## fcc Co(001) surface, 15.6 Å film
rev-vdW-DF2 results
density of states within about 0.2 eV of the Fermi level: 1.185 states/eV per atom
spin polarisation near the Fermi level: -74.60 %
largest spin moment on one atom: 1.789 μB

## CrB-type VB(001) surface [#63], 4.5 Å film
r2SCAN results
remark: doubtful
density of states within about 0.2 eV of the Fermi level: 0.368 states/eV per atom

## tetragonal Al1 Cu2 Ti1(110) surface [#99], 6.2 Å film
r2SCAN results
density of states within about 0.2 eV of the Fermi level: 0.688 states/eV per atom

## Ni1 Pt1 Si2, thin (010)-oriented layer, about 12 Å thick (on the ordered crystal's own axes), with Ir for the outermost Pt
PBEsol results
density of states within about 0.2 eV of the Fermi level: 0.372 states/eV per atom

## rock-salt LaAs [Fm-3m], (110) surface, 10.9 Å film
PBE+D3(BJ) results
density of states within about 0.2 eV of the Fermi level: 0.343 states/eV per atom

## tetragonal Al2 Cu1 Ni1(110) surface [#123], 8.2 Å film
PW91 results
remark: doubtful
density of states within about 0.2 eV of the Fermi level: 0.364 states/eV per atom

## hexagonal Al1 Nb1 [#187]
PBEsol results
density of states within about 0.2 eV of the Fermi level: 0.682 states/eV per atom
mean Fermi velocity: 4.759 10⁵ m/s

## monoclinic Ag2 Cu1 Sn1(010) surface [#11], 6.9 Å film
RPBE results
remark: doubtful
density of states within about 0.2 eV of the Fermi level: 0.326 states/eV per atom

## tetragonal Hf2 Pd1(100) surface [#139], 6.5 Å film
PBEsol results
density of states within about 0.2 eV of the Fermi level: 0.723 states/eV per atom

## orthorhombic Si4 Ti1 Zr1(110) surface [#22], 6.4 Å film
PBEsol results
density of states within about 0.2 eV of the Fermi level: 0.552 states/eV per atom

## 1T-Nb2CS2, 2D sheet, 1 layer
PBE+rVV10L results
density of states within about 0.2 eV of the Fermi level: 0.280 states/eV per atom

## trigonal Ge2 P2 Te1 [#164]
r2SCAN+D3(BJ) results
density of states within about 0.2 eV of the Fermi level: 0.410 states/eV per atom

## orthorhombic B1 Fe1 [#62]
optB88-vdW results
density of states within about 0.2 eV of the Fermi level: 0.781 states/eV per atom
spin polarisation near the Fermi level: -75.70 %
largest spin moment on one atom: 1.144 μB
experiment: ordered moment = 1.1 μB (for Fe, 4 K, magnetisation)

## tetragonal Ge1 Mo1 Si1 [#107]
PBE+D2 results
density of states within about 0.2 eV of the Fermi level: 0.122 states/eV per atom

## orthorhombic Nb1 Si2 Ti1 [#71]
LDA (VWN) results
density of states within about 0.2 eV of the Fermi level: 0.498 states/eV per atom
mean Fermi velocity: 5.216 10⁵ m/s

## tetragonal Al4 Cu1 Zn1(100) surface [#97], 6.2 Å film
PBEsol results
density of states within about 0.2 eV of the Fermi level: 0.266 states/eV per atom

## PdZn, (101) film, about 9 Å thick, with Hg for the outermost Zn
PBEsol results
density of states within about 0.2 eV of the Fermi level: 0.289 states/eV per atom

## orthorhombic Cr1 Mn2 Se3 [#71]
PBEsol results
density of states within about 0.2 eV of the Fermi level: 0.484 states/eV per atom
spin polarisation near the Fermi level: -2.77 %
largest spin moment on one atom: 4.037 μB

## 4H-Cu [P63/mmc], (0001) surface, 6.2 Å film
PBEsol results
remark: doubtful
density of states within about 0.2 eV of the Fermi level: 0.350 states/eV per atom

## tetragonal Ga1 Sb1(100) surface [#119], 16.3 Å film
r2SCAN+D3(BJ) results
remark: doubtful
density of states within about 0.2 eV of the Fermi level: 0.395 states/eV per atom

## trigonal Mo1 N2 Ta1(10-10) surface [#164], 7.4 Å film
PBEsol results
density of states within about 0.2 eV of the Fermi level: 0.442 states/eV per atom

## hexagonal Nb1 S1(11-20) surface [#187], 4.9 Å film
PBEsol results
density of states within about 0.2 eV of the Fermi level: 0.212 states/eV per atom

## orthorhombic Al1 Ga1(100) surface [#39], 18.3 Å film
r2SCAN+D3(BJ) results
remark: doubtful
density of states within about 0.2 eV of the Fermi level: 0.166 states/eV per atom

## PtCuAl3 [P3m1]
PBEsol results
density of states within about 0.2 eV of the Fermi level: 0.205 states/eV per atom